{"compound": "monoclinic PbSi3C4", "space_group": "Cm, No. 8", "method": "PW91", "calculated band gap Eg [eV]": 1.54}
{"compound": "Bi2RuFeO6", "space_group": "R3", "method": "MACE-MPA-0 (machine-learned potential)", "lowest ω_opt(Γ) (< 0 if imaginary) [cm-1]": 75.27}
{"compound": "corundum-type In2O3", "space_group": "R-3c, No. 167", "method": "PBE+D3(BJ)", "calculated minimum vertical band gap [eV]": 0.992, "lab value": "In2O3 (cubic, Ia-3): band gap = 2.8 eV (direct)"}
{"compound": "orthorhombic NbWV2O8", "space_group": "Cmm2, No. 35", "method": "SevenNet-0 (machine-learned potential)", "remark": "doubtful: it relaxed to a cell whose proportions differ from the given one's by over 8%", "K0 [GPa]": 201}
{"compound": "orthorhombic GeSnO3", "space_group": "Amm2, No. 38", "method": "DFT (PBE)", "electron band mass [m_e]": 0.36}
{"compound": "orthorhombic YInZr2N4", "space_group": "Cmmm, No. 65", "method": "WC", "remark": "doubtful: it includes the strain energy of another functional's geometry", "ΔHf [eV atom⁻¹]": -1.31}
{"compound": "rocksalt YTe", "space_group": "Fm-3m, No. 225", "method": "PET-OMAD-S (machine-learned potential)", "G_Hill [GPa]": 21.56, "isotropic Young's modulus in the Voigt–Reuss–Hill (VRH) scheme [GPa]": 58.50, "total energy with respect to the P-6m2 structure [meV per atom]": 4.55}
{"compound": "cubic VC", "method": "DFT (PBEsol)", "N(E) within ~0.2 eV of EF [states/eV per atom]": 0.544, "average electron speed at the Fermi level [10⁵ m/s]": 4.790, "G_Hill [GPa]": 226.1, "isotropic Young's modulus in the Voigt–Reuss–Hill (VRH) scheme [GPa]": 551.9, "stiffness matrix element C11 [GPa]": 703.9, "stiffness matrix element C12 [GPa]": 142.2, "lab value": "shear modulus = 159 GPa, Young's modulus = 422 GPa"}
{"compound": "tetragonal OsTcO6", "space_group": "P4/mmm, No. 123", "method": "LAK", "calculated band gap Eg [eV]": 0.00}
{"compound": "YTaO4", "space_group": "P-4m2", "method": "DFT-LDA", "remark": "doubtful: it includes the strain energy of another functional's geometry", "ΔHf [eV atom⁻¹]": -3.58, "lab value": "YTaO4 (M' monoclinic, P2/c): formation enthalpy = -2067 kJ/mol, or -3.571 eV/atom (powder, 298 K, oxide melt solution calorimetry with literature oxide enthalpies)"}
{"compound": "cubic VMn", "space_group": "Pm-3m, No. 221", "system": "-3% biaxial strain in the (001) plane, other dimensions held", "method": "DFT (PBEsol)", "average nearest-neighbor distance ⟨dNN⟩ [Å]": 2.408, "shortest V–neighbor distance in the first coordination shell [Å]": 2.408, "distance from V to its farthest first-shell neighbor [Å]": 2.408}
{"compound": "monoclinic ordered In0.5Ga0.5AlO3", "space_group": "Cm, No. 8", "system": "+1% biaxial strain in the (001) plane", "method": "MACE-MPA-0 (machine-learned potential)", "ΔE vs. the undeformed cell [meV per atom]": 1.601, "mean in-plane stress σ∥ (positive = tensile) [GPa]": 2.310}